Computed values

GaSbO4 in P21/c by B1WC -> computed bandgap energy 2.77 eV
ilmenite-type lithium metaarsenate in R-3, #148 by HSE06 -> computed bandgap energy 5.92 eV
Ra3SrS4 in Cmmm by DD-RSH-CAM -> computed bandgap energy 4.04 eV
Zr₃Ca₄O₁₀ in I4/mmm, #139 by PBEsol -> computed bandgap energy 3.08 eV
TiZrHfS₆ in Cm, #8 by DD-r²SCANH -> computed bandgap energy 1.30 eV
BeNaSb in P-6m2, #187 by HSE06 -> computed bandgap energy 0.49 eV
GaSe in C2/m by r²SCAN+D3(BJ) (remark: doubtful: two programs disagree under rev-vdW-DF2) -> computed bandgap energy 1.06 eV; vs experimental value: GaSe (P-6m2): band gap 1.94 eV (band-edge photoluminescence peak)
Hf5TiS6 in P-62m, +1% biaxial strain in the (0001) plane by r²SCAN+SOC -> computed bandgap energy 0.00 eV
GaCo₃Sc₂ in R-3m, #166, +0.5% uniaxial deformation along [1-100] by LDA -> computed bandgap energy 0.00 eV
Ge₂Te₅ in C2/m, #12 by r2SCAN -> computed bandgap energy 0.18 eV
Sn₆SiO₈ in F-43m, #216, shear strain of +2.25% between the [110] and [001] directions by DD-r²SCANH+SOC -> computed bandgap energy 2.98 eV
SnCsF₂Br in Cm, #8, -0.75% uniaxial deformation along [010] by DD-PBE0 -> computed bandgap energy 5.07 eV
Ga₂Al₃Sb₂As₃ in Cm, #8, +0.5% biaxial strain parallel to (001) by r2SCAN -> computed bandgap energy 1.18 eV
Sr4CoCuAg2N2 in I4/mmm by PBEsol -> computed bandgap energy 0.00 eV
AgYAl in P63/mmc, on the lattice of MgYAl by LDA -> computed bandgap energy 0.00 eV
Zn2OS in I-42d, -3.6% biaxial strain in the (100) plane by LDA -> computed bandgap energy 1.09 eV; vs experimental value: ZnO0.5S0.5 (alloy): band gap 2.6 eV (film)
Zn3In3AsP2Te3 in Cm by HISS -> computed bandgap energy 1.59 eV
SnNaP in P6₃mc, #186 by HSE06+D3(BJ) -> computed bandgap energy 1.05 eV; vs experimental value: band gap 0.95 eV (powder, diffuse reflectance)
Sc₄CS₂ in Cmmm, #65, with the lattice vectors of Y₄CS₂ by HSE06 -> computed bandgap energy 0.00 eV
MgB2C2 in Pnnm, +5.4% shear strain between [010] and [001] by r2SCAN -> computed bandgap energy 1.56 eV
LuAl2Si2 in P-3m1 by HSE06 -> computed bandgap energy 0.00 eV
Zn₃CaS₂Se₂ in R3m, #160 by evGW@r²SCAN -> computed bandgap energy 2.88 eV
Ag₃PtLa₂ in Pmm2, #25 by BEEF-vdW -> computed bandgap energy 0.00 eV
Sn₂OF₂ in C2/m, #12 by optB86b-vdW -> computed bandgap energy 2.39 eV
AlBN₂ in Pm, #6, +3.6% biaxial strain in (100), no Poisson relaxation by DD-PBE0 -> computed bandgap energy 3.22 eV
InAlP2 in R3m, +3% biaxial strain in the (11-20) plane by HSE06 -> computed bandgap energy 1.70 eV; vs experimental value: In0.5Al0.5P (zincblende random alloy, F-43m): smallest direct gap 2.6 eV (film, low-temperature optical absorption)
strontium thioaluminate in I422, #97, with the lattice vectors of BaAl₂S₄ by DD-r²SCANH -> computed bandgap energy 5.57 eV
TiTaCu2Ge4 in P4mm by AM05 -> computed bandgap energy 0.00 eV
CSi₃ in P-6m2, #187 by HSE06 -> computed bandgap energy 0.00 eV
VCr3SeS5 in P1 by HISS (remark: not the ground state) -> computed bandgap energy 1.61 eV
PbBrCl in P21/m by DD-RSH-CAM -> computed bandgap energy 4.64 eV
LiLaSTe in R-3m, #166 by HSE06 -> computed bandgap energy 2.90 eV